1. Mn2SeSO8 [Amm2, No. 38], moments aligned ferromagnetically: DFT (PBEsol) max. atomic spin moment m_s 4.805 μB
2. FeBi2ScO6 [R3, No. 146]: LAK (remark: not the ground state) max. atomic spin moment m_s 4.130 μB
3. MnFeBiSrO6 [R3, No. 146]: DFT (PBE) max. atomic spin moment m_s 3.807 μB
4. CrAgSeTe [R3m, No. 160], +1.5% equibiaxial strain in (0001): DFT (LDA) max. atomic spin moment m_s 2.828 μB, average in-plane stress (tensile positive) 1.351 GPa
5. CuFeV4O12 [C2]: DFT (r2SCAN) max. atomic spin moment m_s 4.070 μB
6. Bi2NiTi4 [I4/mcm, No. 140]: DFT (PBE) max. atomic spin moment m_s 0.000 μB
7. AlCrCl6 [R3, No. 146]: rev-vdW-DF2 max. atomic spin moment m_s 2.819 μB
8. Ni12Lu2As7 [P-6, No. 174]: DFT (PBE) max. atomic spin moment m_s 0.000 μB
9. CdNiFe4O8 [R3m]: DFT (r2SCAN) max. atomic spin moment m_s 4.100 μB
10. Cr2MgO4 [I4_1/amd, No. 141]: DFT (r2SCAN) max. atomic spin moment m_s 2.860 μB; vs experimental value: ordered moment = 1.63 μB (for Cr, neutron powder diffraction)
11. BiMnCs [P4/nmm, No. 129]: DFT (PBE) max. atomic spin moment m_s 3.893 μB; vs experimental value: ordered moment = 4.33 μB (powder, for Mn, 8.5 K, neutron diffraction)
12. VMo3Te8 [P-6m2, No. 187], +3% equibiaxial strain in (0001): rev-vdW-DF2 max. atomic spin moment m_s 0.872 μB, elastic strain energy 18.32 meV/atom, average in-plane stress (tensile positive) 3.810 GPa
13. VHfS3Se [P3m1, No. 156]: DFT (LDA) max. atomic spin moment m_s 1.044 μB
14. NiGdGe3 [P2/m, No. 10]: PBE+U max. atomic spin moment m_s 6.910 μB
15. A-site-ordered spinel Cr4GaCuS8: DFT (LDA) max. atomic spin moment m_s 2.648 μB; vs experimental value: ordered moment = 2.47 μB (for Cr, 2 K, powder neutron diffraction)
16. NiCdCl4 [C2/m, No. 12], -1.2% uniaxial deformation along [010]: r²SCAN+rVV10 max. atomic spin moment m_s 1.621 μB
17. Mn2AsPS6, sheet: DFT (r2SCAN) max. atomic spin moment m_s 4.021 μB
18. FePO4-II, -2% equibiaxial strain in (001): DFT (PBEsol) max. atomic spin moment m_s 3.868 μB; vs experimental value: FePO4 (Pnma): ordered moment = 4.15 μB (for Fe, at 2 K, by neutron diffraction, on a powder)
19. Co2Na14O9 [P-3, No. 147]: PBE+U max. atomic spin moment m_s 2.630 μB
20. Mn2ZnO4 [Imma, No. 74], under biaxial strain of +1% in the (001) plane, other dimensions fixed: DFT (PBE) max. atomic spin moment m_s 4.102 μB
21. ZnHg10GdBa2 [Immm, No. 71]: PBE+U max. atomic spin moment m_s 7.070 μB
22. Eu2Ru3Ga5 [Ibam]: PBE+U max. atomic spin moment m_s 6.690 μB
23. CrNbN2 [P4/mmm, No. 123], -3% uniaxial deformation along [100]: hybrid DFT (HSE06) max. atomic spin moment m_s 2.928 μB
24. Fe12CrSi3 [Pm-3m, No. 221]: DFT (PBE) max. atomic spin moment m_s 2.600 μB